DFT-PBE predicts that TiFeO3 in R3c has a largest on-site spin moment of 3.285 μ_B. In experiments on TiFeO3 (ilmenite, R-3), the ordered moment is 4 μB (for Fe).
DFT-PBE gives antifluorite Li2Se a static εr of 8.2.
DFT-PBEsol predicts that half-Heusler MnPtSn in F-43m has an a-axis length of 6.121 Å. Experiment gives it a = 6.263 Å (diffraction).
DFT-PBE gives the (11-20) surface of NiCu2Al4 in R3m (5.5 Å film) a surface energy γ of 1.17 J m-2.
DFT-PBE predicts that Mo substituting for Ru in LiBa3Ru2O9 in P63/mmc (1 in 4) (remark: not the ground state; doubtful) has a substitution energy of -4.83 eV.
DFT-PBEsol gives Ni2GeSi in P21/m an a-axis length of 5.180 Å, a lattice parameter b of 3.415 Å, a lattice constant c of 5.642 Å, a crystal density of 7.257 g cm⁻³, a nearest-neighbor distance averaged over all atoms of 2.291 Å and a β (conventional cell) of 90.07 deg.
DFT (LDA) predicts that the (11-20) surface of CdHgTe2 in P3m1 (6.8 Å film) has an electron affinity (EA) of 4.06 eV.
PET-OMAD-S (machine-learned potential) predicts that the (11-20) face of PdPtTe2 in R3m, #160 (6.0 Å film) has a surface energy γ of 0.60 J m-2.
DFT-PBE gives the (001) face of CaWO4 in I4_1/a, #88 (5.8 Å film) an ionization potential of 7.55 eV.
PBEsol+D3(BJ) predicts that ordered SnS0.5Te0.25Se1.25 in Pm, #6 (remark: doubtful: it includes the strain energy of another functional's geometry) has a ΔE_mix vs. P2/m Sn2SSe3 and P2/m Sn2STe3 of 12.43 meV/atom.
DFT-PBEsol predicts that CoCu3 in Pm-3m, #221 (remark: doubtful: it includes the strain energy of another functional's geometry) has an E_f of 0.21 eV atom⁻¹.
DFT-PBE predicts that the (010) surface of PtPdGeSi in P21/m (5.4 Å film) has a surface energy γ of 1.19 J m-2.
DFT-PBEsol predicts that Bi2O2Se in I4/mmm, #139 has a volume per atom of 18.2 Å³/atom. Experiment gives it a volume of 18.49 Å³/atom (diffraction).
PBE+D3(BJ) predicts that Sb2Se3 in Pnma (remark: doubtful) has a conduction-band effective mass of 0.17 m_e. Experimentally, it has an electron mass of 2.2 m_e.
r2SCAN+D3(BJ) gives ordered Mg0.5Zn0.5I2 in P2/m, #10 an average layer-to-layer distance of 6.848 Å.
DFT-PBEsol gives the (0001) surface of alpha-quartz SiO2 in P3121 (9.1 Å film) an ionization potential of 8.40 eV. When SiO2 (amorphous) is measured, the ionisation energy is 9.4 eV.
WC gives the Co_Pt defect (site 2 of 2) in PdPt3Si4 in Amm2, #38 (16.7% Co) a density of electronic states g(E) within roughly 0.4 eV on either side of the Fermi level of 0.153 states/eV per atom.
PET-OMat-S (machine-learned potential) gives the Sb_Nb defect in NbMoS4 in P-6m2, #187 (under +3% of biaxial strain in the (0001) plane, 1 in 4) (remark: doubtful: it includes the strain energy of another functional's geometry) a substitution energy of 4.75 eV.
PET-OMat-S (machine-learned potential) gives Fe2P-type CoNiP a ΔE_mix vs. P-62m Ni2P and P-62m Co2P of 14.02 meV/atom.
DFT-PBE predicts that ordered Hf0.5Ti0.5Si2 in Amm2, #38 has a volume per atom of 15.4 Å³/atom.
DFT-PBEsol predicts that the N_C defect (site 5 of 8) in 24R-SiC (12.5% N) has an a-axis length of 3.076 Å, a lattice constant c of 59.99 Å, a mean dopant-site bond length (CN = 4) of 1.890 Å and a per-atom volume change ΔV/V0 of -1.060 %.
PET-OMat-S (machine-learned potential) gives the (010) face of Mn2V2O7 in C2/m, #12 (4.3 Å film) a surface energy γ of 0.68 J m-2.
PET-MAD-S 1.6 (machine-learned potential) gives Mg3Sc in P6_3/mmc, #194 an E_f of -0.03 eV atom⁻¹.
DFT-PBE predicts that a 2D form of WSTe in P6_3mc, #186 (2 layers) (remark: doubtful) has an electron affinity (EA) of 2.93 eV.
HSE06@PBE gives the (100) surface of InGaAl2N4 in I-4 (11.5 Å film) an electron affinity (EA) of 4.23 eV.
DFT-PBEsol predicts that a (0001) film of Li5In4 (about 9 Å thick ({111} on the underlying cubic axes), with Zn for the outermost Li) has a workfunction of 4.36 eV.
PBE+D3 gives ordered CsSn0.5Ge0.5Cl3 in P4/mmm, #123 an E_f of -1.57 eV atom⁻¹.
PET-OMAD-S (machine-learned potential) predicts that the (100) face of LaPd2Sb2 in P4/nmm, #129 (4.7 Å film) has a surface energy γ of 0.67 J m-2.
DFT-PBEsol predicts that the (100) face of PdNiGe in P4/nmm, #129 (9.0 Å film) has a theoretical band gap of 0.00 eV.
DFT-PBEsol gives the Li_Cu defect in MoIrCuAl6 in Cm, #8 (1 in 4) a density of electronic states g(E) within roughly 0.4 eV on either side of the Fermi level of 0.447 states/eV per atom.
PBE+U gives the (001) face of ordered Zr0.5Ti0.5O2 in P2/c, #13 (5.1 Å film) a surface energy γ of 1.06 J m-2.
DFT-PBE gives ordered AlAs0.5Sb0.5 in Cm, #8 a volume per atom of 26.7 Å³/atom.